Computed values

At the r2SCAN level, CeTh7O16 (C2/m, No. 12) (remark: without LO-TO splitting) shows a highest optical phonon frequency at Γ of 590 1/cm. At the r2SCAN level, HgMoO4 (C2/c, No. 15) shows a mean atomic volume of 13.8 Å³/atom. Measurements on it find a volume of 13.58 Å³/atom (diffraction). At the r²SCAN+rVV10 level, V_S⁰ in KSm2AsS2 (P-3m1, No. 164) (S-rich) shows a ΔE_f of 4.63 eV. According to r2SCAN, the (201) surface plane of PtBe (P213, No. 198) has a surface energy of 1.89 J/m². According to r2SCAN, the (001) surface plane of Ni7Cu6AlGe2 (Pmmm, No. 47) (remark: on the NiGe side of (001), next to Ni) has an activation barrier E_a for dissociative adsorption of H2O(g) calculated with the r2SCAN functional of 0.24 eV, a DFT-r2SCAN reaction barrier for H2O dissociation from the adsorbed molecular precursor of 0.73 eV, an E_TS for H2O dissociation in r2SCAN of 0.24 eV and a DFT-r2SCAN energy of side-by-side H2O dissociation products of -1.06 eV. According to r2SCAN, CuBe2BS4 (Pmn21, No. 31) has a ΔH_f of -0.83 eV per atom. According to r2SCAN, Ca3Sc2Sn3 (P63/mcm) has a crystallographic density D_x of 4.19 g/cc, a formation energy ΔE_cp relative to the most competing phases of 66 meV/atom, a cohesive energy (E_coh) of 3.72 eV per atom and a total density of states (TDOS) at E_F of 0.35 per eV per atom. At the HSE06+D3 level, Cd4(OH)BrCl4F2 (R-3m, No. 166) shows a mean atomic volume of 19.4 Å³/atom. At the r²SCAN+rVV10 level, Cs2Rb3Na2Ag8V5O20 (I222, No. 23) shows a crystallographic density D_x of 5.27 g/cc and a formation energy ΔE_cp relative to the most competing phases of 27 meV/atom. At the the study of doping limits (r²SCAN, against HSE06's band edges) level, LiMg14InSeS15 (Amm2, No. 38) shows a depth of the n-type pinning level below the bottom of the conduction band of 1.00 eV, a lowest Fermi level attainable by p-type doping, referenced to the VBM of 1.09 eV and a lesser of the p-type doping limit above E_V and the n-type doping limit below E_C of 1.00 eV. At the r2SCAN level, the (001) surface of CaV4O9 (P4/n) shows an ionization potential (IP) of 3.69 eV. According to r²SCAN+U, 2H-BaMnO3 (P63/mmc, No. 194) has a crystallographic density D_x of 5.83 g/cc and a formation energy ΔE_cp relative to the most competing phases of -25 meV/atom. When BaMnO3 (β, hexagonal, P63/mmc) is measured, the density is 6.11 g/cm³ (X-ray density).